Simulation summary

| Compound | Space group | observed | Functional | Result |
|---|---|---|---|---|
| CdI2-type hafnium disulfide | - | - | a thermal average over PBEsol's bands (fitted to HSE06's, with spin-orbit coupling) | holes' conductivity mass on HSE06's bands 0.641 mₑ |
| Na2Ta4O11 | R-3c | band gap = 4.3 eV (powder) | r2SCANh | computed band gap 4.86 eV |